First-principles data

Ca2PF (Pmmn) | HSE06 | theoretical bandgap energy: 1.9 eV
SnTiO4 (P-42_1m) | HSE06 (remark: without LO-TO splitting) | ω_max(Γ): 800 cm^-1
MnP-type FeAs (Pnma) | r2SCAN+DMFT at 600 K with no U on the anions and a fixed double counting | DMFT luminous transmittance of a 10 nm thick metallic film: 23 % | paramagnetic gap from the DMFT optics calculation: 0.0 eV | DMFT optical spectral weight below 0.5 eV relative to band theory: 91 % | α(5000 nm) from DMFT: 19.1 per μm | R(5000 nm) from DMFT: 77 % | α_sol (flat surface, DMFT): 49.1 % [measured: band gap = 0 eV (metallic, no gap)]
MgCoTiAs3O12 (R3c) | r2SCAN+U | cell volume per atom: 13 A^3/atom
Al2Zn3S6 (R3) | r2SCAN+rVV10 | bulk modulus: 56 GPa
Al5Y9S21 (R3) | HSE06 | mass density: 3.65 g/cm³ | energy relative to the most stable decomposition products: 8 meV per atom
rhombohedral YOF (R-3m) | Boltzmann equation in r2SCAN | ratio of coherence conductivity κ_c to total lattice thermal conductivity κ_L at 300 K (BTE with the r2SCAN functional): 5.00 % | lattice thermal conductivity anisotropy ratio κ_max/κ_min at 300 K (BTE, r2SCAN): 1.45 | smallest principal value of the lattice thermal conductivity tensor at 300 K from the Boltzmann transport equation with r²SCAN: 5.85 W/(m·K) | mean ratio of phonon line width to phonon frequency at 300 K (DFT-BTE, r2SCAN): 2.60 % | directionally averaged lattice contribution to the thermal conductivity at 300 K (DFT, r2SCAN): 7.59 W/(m·K)
Al2La3(001) surface (Imm2) | r2SCAN | γ_surf: 0.9 J/m2
CrLa2O6 (C2/c) | r2SCAN | aa component of the lattice thermal conductivity tensor at 300 K (BTE with r2SCAN force constants): 1.50 W/(m·K) | κ_ph(300 K) parallel to b from the Peierls–Boltzmann equation at the r²SCAN level: 2.27 W/(m·K) | c-axis κ_lat at 300 K from first-principles Boltzmann transport (r²SCAN): 2.62 W/(m·K) | MFP below which phonons contribute 50% of κ_lat at 300 K (r²SCAN, BTE): 10.4 nm | average LTC at 300 K excluding isotope scattering, from r2SCAN Boltzmann transport calculations: 2.10 W/(m·K) | four-phonon scattering rate of heat-carrying phonons normalized to their total rate at 300 K (Boltzmann equation, r2SCAN functional): 21.1 %
AgInTeSe (I212121) | r2SCAN+rVV10 | shear modulus: 13 GPa | tensile modulus: 35 GPa
Zn2HgMgSe4 (I-42m) | r2SCAN+rVV10 | magnetic moment per atom: 0.0 μ_B/atom
YCu2Sn2 (P4/nmm) | LDA | reflectance at a wavelength of 58.4 nm from time-dependent density functional theory: 0.60 % | reflectance at a wavelength of 30.4 nm from time-dependent density functional theory: 0.54 % | absorption length at 58.4 nm (TDDFT): 37.0 nm | absorption length at 30.4 nm (TDDFT): 18.2 nm